Computed values

Ba3Sr3As4P2 [P-62m] was studied in HSEsol, where its computed E_gap equals 0.86 eV.
Within rev-vdW-DF2, HfSe₂SnTe₂ [C2/m, #12] (+2% biaxial strain in the (100) plane) is found to have a computed E_gap of 0.00 eV.
Cu₂S₃Si [Cmc2₁, #36] was studied in MGGAC, where its computed E_gap equals 1.72 eV. Measurements on Cu2S3Si (Cc) find a band gap of 2.56 eV (powder).
Within HSE06+D3, ClScSe [Pmmn, #59] is found to have a computed E_gap of 2.37 eV.
Within HSE06+D3(BJ), tin(IV) sulfide [R3̄m, #166] is found to have a computed E_gap of 2.26 eV. As measured, SnS2 (CdI2 type, berndtite, P-3m1) has a band gap of 2.2 eV.
Pt₂RhSi [C2/m, #12] was studied in r2SCAN-L, where its computed E_gap equals 0.00 eV.
Within GGA-PBEsol, KRbS₄Sb₂ [C2, #5] (+1.6% biaxial strain in the (001) plane) is found to have a computed E_gap of 1.55 eV.
AlAs₄Ga₂In [Cm, #8] was studied in HISS, where its computed E_gap equals 1.64 eV.
B₆PSb₅ [P31m, #157] (+4.5% shear strain between [11-20] and [0001]) was studied in TASK, where its computed E_gap equals 1.02 eV.
Within LDA, F₆In₂Ti [C2/m, #12] (+1.5% shear strain between [001] and [010]) is found to have a computed E_gap of 1.18 eV.
stannite-type Cu₂HgSiTe₄ (+1% biaxial strain in the (110) plane) was studied in HISS+SOC, where its computed E_gap equals 0.86 eV.
Rb3VO4 [P-43m] was studied in LAK, where its computed E_gap equals 2.57 eV.
Ga₃In₂P₄Sb [Cm, #8] was studied in HSE03, where its computed E_gap equals 1.20 eV.
Within HSE, GeNbTa [Fmmm, #69] (+2% uniaxial strain along [001], other dimensions held) is found to have a computed E_gap of 0.00 eV.
Within HISS, AgCuInSc [F4̄3m, #216] (-1% biaxial strain in the (001) plane) is found to have a computed E_gap of 0.00 eV.
Within HSE12s, V3WSi2 [Fmm2] is found to have a computed E_gap of 0.00 eV.
Ni₂Pt₇ [P3̄1m, #162] (+2.4% biaxial strain in the (11-20) plane, other dimensions held) was studied in HSE, where its computed E_gap equals 0.00 eV.
strontium hexafluorogermanate [Fm3̄m, #225] was studied in LDA, where its computed E_gap equals 6.12 eV.
CdCsCuS₂ [Cmme, #67] (on the lattice of CsCuCdSe2) was studied in PBE0, where its computed E_gap equals 3.55 eV.
Within PBEsol+SOC, Ca₂PdZn₂ [Immm, #71] is found to have a computed E_gap of 0.00 eV.
Within HSE, CaO₅PbZr [P1̄, #2] (+2.4% uniaxial strain along [100]) is found to have a computed E_gap of 2.93 eV.
Al₃BNi₈ [P422, #89] was studied in HSE, where its computed E_gap equals 0.00 eV.
Within HSE, CuNb₂Sb₃ [P4̄m2, #115] (+0.75% uniaxial strain along [001]) is found to have a computed E_gap of 0.00 eV.
FrRbK2OBr2 [I4mm] was studied in SCAN+rVV10, where its computed E_gap equals 1.26 eV.
AlPt₃ [Fm3̄m, #225] (on the lattice of Cu3Al) was studied in HSE, where its computed E_gap equals 0.00 eV.
GaPt₂Ti [P6₃/mmc, #194] was studied in MS0, where its computed E_gap equals 0.00 eV.
Ag₃Au₂ [C2/m, #12] was studied in HSE12s, where its computed E_gap equals 0.00 eV.
Within PBEsol0, As₃Mg₂PPb₂ [C2, #5] is found to have a computed E_gap of 1.04 eV.
Within HSE, ordered MgS₀.₅Te₀.₅ [P3m1, #156] (at 1 GPa) is found to have a computed E_gap of 2.41 eV.
CrF4 [P21/c] was studied in HSE, where its computed E_gap equals 2.70 eV.
Within HSEsol, CoGe₄La₂Mn₃ [C222, #21] is found to have a computed E_gap of 0.00 eV.
copper(I) oxide [Fd3̄m, #227] was studied in HSEsol, where its computed E_gap equals 2.64 eV. When Cu2O (Pn-3m) is measured, the band gap is 2.17 eV.